EuSb₂O₄I in P4/mmm
functional: LDA+U
maximum spin magnetic moment on a single atom: 5.953 Bohr magnetons

Cu3PS4 in P-43m
functional: PET-OMAD-S (machine-learned potential)
remark: without LO-TO splitting
highest Γ-point phonon frequency: 442 cm⁻¹
lab value: Cu3PS4 (Pmn21): highest zone-centre phonon 539 cm⁻¹ (298 K, A' mode, IR and Raman)

HfZr₂N (hafnium zirconium nitride) in C2
functional: PBEsol
remark: without LO-TO splitting
highest Γ-point phonon frequency: 521 cm⁻¹

MoN (molybdenum nitride) in P6₃/mmc, -0.75% uniaxial strain along [0001]
functional: AM05
V/N: 9.7 Å^3/atom
lab value: unstrained MoN (P63mc): volume 10.01 Å³/atom (diffraction)

CaNbP₂ (calcium niobium phosphide) in R3̄m
functional: PBEsol
direction-averaged ρλ: 14.44 10⁻¹⁶ Ω m²
in-plane ρλ product: 11.55 10⁻¹⁶ Ω m²
c-axis resistivity–mean free path product: 28.81 10⁻¹⁶ Ω m²
Hill-averaged Poisson ratio: 0.248
polycrystalline longitudinal sound velocity: 6.549 km/s
polycrystalline transverse sound velocity: 3.788 km/s

intermetallic Cu₃AlNi₂ in P3m1, on the lattice of Ru3AlNi2
functional: LDA
electronic density of states near the Fermi level (within about 0.2 eV): 0.811 states/eV per atom
spin polarization P close to the Fermi level: -33.63 %
maximum spin magnetic moment on a single atom: 0.374 Bohr magnetons

LiTlBr₂ (lithium thallium bromide) in Cmcm
functional: PBEsol
me*: 0.47 m0

BaWF₆ (barium tungsten fluoride) in Fm3̄m
functional: r2SCAN
remark: without LO-TO splitting
highest Γ-point phonon frequency: 633 cm⁻¹

Al₄P₃As in R3̄m
functional: r2SCAN
elastic stiffness constant C33: 183.3 GPa
elastic stiffness constant C44: 63.67 GPa
Hill-averaged Poisson ratio: 0.245
polycrystalline longitudinal sound velocity: 7.386 km/s
polycrystalline transverse sound velocity: 4.292 km/s
elastic-constant Debye temperature TD: 555.7 K

Ta₂VMoC₄ (tantalum vanadium molybdenum carbide) in R3m
functional: SevenNet-l3i5 (machine-learned potential)
remark: without LO-TO splitting
highest Γ-point phonon frequency: 680 cm⁻¹

KNbO₃ (potassium niobium oxide) in Amm2, -2.4% biaxial strain in the (001) plane
functional: HSE06
calculated lowest direct band-gap energy E_dir: 4.466 eV

Be2Ge2P3As in C2
functional: HSE06
a-axis length: 11.72 Å
b: 5.227 Å
c lattice constant: 5.233 Å
ρ_calc: 3.833 g cm⁻³
⟨dNN⟩: 2.217 Å
lattice angle β of the conventional cell: 116.5 deg

B2 CoAl in Pm3̄m, +2.4% shear strain between [110] and [001]
functional: PET-MAD-S 1.6 (machine-learned potential)
frequency of the lowest Γ-point optical mode (negative values denote imaginary frequencies): 338.1 cm⁻¹

intermetallic CdZnPb₂Bi₄ in I4̄
functional: LDA
heat of formation: 0.15 eV per atom

SnGe5C2 in R3m, -1.5% biaxial strain in the (0001) plane
functional: PET-OMAD-S (machine-learned potential)
remark: without LO-TO splitting
highest Γ-point phonon frequency: 795 cm⁻¹

Sn₂TiS₃Se₃ in P3m1
functional: N12-SX
calculated bandgap: 1.00 eV

BeZn₄S₄Te in R3m
functional: HSE06
calculated lowest direct band-gap energy E_dir: 1.256 eV

KGeAs in P63mc
functional: TASK
hole eff. mass (directional harmonic avg.): 0.572 m0

intermetallic Ba₂Sr₂Ag in P4/mmm
functional: r2SCAN
electronic density of states near the Fermi level (within about 0.2 eV): 0.953 states/eV per atom
direction-averaged Drude plasma frequency: 2.452 eV
in-plane Drude plasma frequency: 2.439 eV
Drude ħω_p (c-axis component): 2.479 eV
direction-averaged ρλ: 32.02 10⁻¹⁶ Ω m²
in-plane ρλ product: 33.88 10⁻¹⁶ Ω m²

NiGa2S4 in C2/m, -3% uniaxial strain along [010]
functional: HSE06
calculated bandgap: 1.77 eV
lab value: unstrained NiGa2S4 (trigonal layered, P-3m1): optical gap 1.5 eV (single crystal, reflectance with Kramers-Kronig analysis)

intermetallic MoAgGa₂ in P4/mmm
functional: HSE06
electronic density of states near the Fermi level (within about 0.2 eV): 0.378 states/eV per atom
Hill shear modulus: 64.42 GPa
VRH Young's modulus: 169.1 GPa
elastic stiffness constant C11: 217.3 GPa
elastic stiffness constant C12: 114.3 GPa
elastic stiffness constant C13: 120.4 GPa

YIn₂ScN₄ (yttrium indium scandium nitride) in Pm
functional: r2SCAN
me*: 0.17 m0

Ca₂AuN (calcium gold nitride) in R3̄m
functional: PBEsol
elastic stiffness constant C33: 110.2 GPa
elastic stiffness constant C44: 32.42 GPa
Hill-averaged Poisson ratio: 0.279
polycrystalline longitudinal sound velocity: 4.110 km/s
polycrystalline transverse sound velocity: 2.277 km/s
elastic-constant Debye temperature TD: 280.3 K

Y₈Si₅C in I4̄
functional: HSEsol
V/N: 22.6 Å^3/atom